{"formula": "orthorhombic InP", "sg": "Cmc21, no. 36", "measured": "InP (F-43m): volume = 25.03 Å³/atom (diffraction)", "xc": "DFT (LDA)", "average volume per atom [A^3/atom]": 24.7}
{"formula": "orthorhombic SrLaLiSSe2", "sg": "Cmcm, no. 63", "xc": "PET-OMAD-S (machine-learned potential)", "bulk modulus B [GPa]": 40}
{"formula": "triclinic MgIn2SeS3", "sg": "P1, no. 1", "xc": "r²SCAN+D4", "wavenumber of the lowest-lying optical phonon at the Brillouin zone centre (negative if imaginary) [cm-1]": 78.21, "ε_∞ (isotropic average)": 5.151, "n_∞ (orientational average)": 2.269}
{"formula": "monoclinic Ba2Nb2O7", "sg": "C2/m, no. 12", "xc": "CAM-B3LYP", "theoretical smallest direct gap [eV]": 8.764}
{"formula": "tetragonal HfPtGe2", "sg": "P4/nmm, no. 129", "xc": "WC", "D(E) averaged from about 0.2 eV below to about 0.2 eV above E_F [states/eV per atom]": 0.492}
{"formula": "orthorhombic Ga4AlN4Sb", "sg": "Imm2, no. 44", "xc": "DFT-PBEsol", "theoretical band-gap energy [eV]": 0.00}
{"formula": "HfIrCu", "sg": "Cmcm", "xc": "PET-OMAD-S (machine-learned potential)", "arithmetic mean of the Voigt and Reuss shear moduli [GPa]": 68.91, "polycrystalline Young's modulus (Hill) [GPa]": 184.4, "VRH Poisson's ratio": 0.338, "longitudinal wave velocity of the polycrystalline aggregate [km/s]": 4.299, "polycrystalline transverse sound velocity [km/s]": 2.125, "Debye temperature from elastic constants [K]": 283.3}
{"formula": "trigonal ScGaWO6", "sg": "P-31c, no. 163", "xc": "DFT-PBEsol", "second-order elastic constant C13 [GPa]": 117.0, "second-order elastic constant C33 [GPa]": 250.4, "second-order elastic constant C44 [GPa]": 85.46, "VRH Poisson's ratio": 0.299, "longitudinal wave velocity of the polycrystalline aggregate [km/s]": 6.743, "polycrystalline transverse sound velocity [km/s]": 3.607}
{"formula": "cubic La3ScS", "sg": "Pm-3m, no. 221", "xc": "hybrid DFT (HSE06)", "wavenumber of the lowest-lying optical phonon at the Brillouin zone centre (negative if imaginary) [cm-1]": 59.08}
{"formula": "Heusler MnPd2In", "case": "(001) biaxial strain, ε_∥ = +1.5%, ε_⊥ = 0", "xc": "r²SCAN+SOC", "magnetic moment [μB per atom]": 1.12}
{"formula": "cubic Ca2CuGa", "sg": "Fm-3m, no. 225", "xc": "PBEsol+D3", "D(E) averaged from about 0.2 eV below to about 0.2 eV above E_F [states/eV per atom]": 0.628, "average band velocity magnitude at E_F [10⁵ m/s]": 5.935}
{"formula": "tetragonal ZrZnGa2", "sg": "P4/mmm, no. 123", "xc": "PET-OMat-S (machine-learned potential)", "remark": "without LO-TO splitting", "highest optical phonon frequency at Γ [cm-1]": 231}
{"formula": "GdTi2Mn3", "sg": "P4/mmm", "xc": "DFT-PBEsol", "remark": "not the ground state", "magnetic moment [μB per atom]": 1.76}
{"formula": "rhombohedral WMoSi3C5", "sg": "R3m, no. 160", "xc": "HSE12s", "theoretical band-gap energy [eV]": 0.00}
{"formula": "orthorhombic Nb2Sn", "sg": "Fmmm, no. 69", "xc": "PBEsol+DMFT", "maximum PM-phase persistent d-shell moment [μ_B]": 0.070, "max. d-shell μ_inst [μ_B]": 1.744, "ratio of the quasiparticle effective mass to the band mass": 1.113}
{"formula": "Ca6Ni2PdIn3", "sg": "Cmmm", "xc": "PET-OMat-S (machine-learned potential)", "remark": "doubtful: it relaxed to a cell whose proportions differ from the given one's by over 8%", "bulk modulus B [GPa]": 40}
{"formula": "tetragonal SrRh4P3", "sg": "P4/mmm, no. 123", "xc": "DFT-PBEsol", "average volume per atom [A^3/atom]": 16.2}
{"formula": "AlB2P3", "sg": "P3m1", "xc": "DFT (r2SCAN)", "remark": "without LO-TO splitting", "highest optical phonon frequency at Γ [cm-1]": 761}
{"formula": "orthorhombic Ca2GeO4", "sg": "Pbam, no. 55", "case": "constrained to the Ca2SnO4 lattice", "xc": "hybrid DFT (HSE06)", "theoretical band-gap energy [eV]": 3.95}
{"formula": "cubic Zr3TiO8", "sg": "P-43m, no. 215", "case": "+1.6% isotropic strain within the (001) plane", "xc": "DFT-PBEsol", "wavenumber of the lowest-lying optical phonon at the Brillouin zone centre (negative if imaginary) [cm-1]": 121.8, "ε_∞ (isotropic average)": 5.849, "n_∞ (orientational average)": 2.418, "optical birefringence (extraordinary minus ordinary)": 0.001}
{"formula": "Zr3Sb", "sg": "Pm-3m", "xc": "DFT (r2SCAN)", "average volume per atom [A^3/atom]": 22.1}
{"formula": "tetragonal CsAgMgTe2", "sg": "I-4m2, no. 119", "case": "+1.5% uniaxial strain parallel to [100]", "xc": "PBEsol+D3", "E_strain [meV atom⁻¹]": 1.121, "uniaxial stress σ (positive in tension) [GPa]": 0.683}
{"formula": "tetragonal TiPt4Al3", "sg": "P4/mmm, no. 123", "case": "constrained to the TiRh4Al3 lattice", "xc": "DFT (r2SCAN)", "nearest-neighbor distance averaged over all atoms [Å]": 2.600, "mean Pt-site bond distance (CN = 8) [Å]": 2.605}
{"formula": "MgCd2Be2Te5", "sg": "I-4m2", "case": "+2.25% shear strain between [001] and [110]", "xc": "DFT-PBEsol", "E_strain [meV atom⁻¹]": 0.964, "shear stress τ [GPa]": 0.477}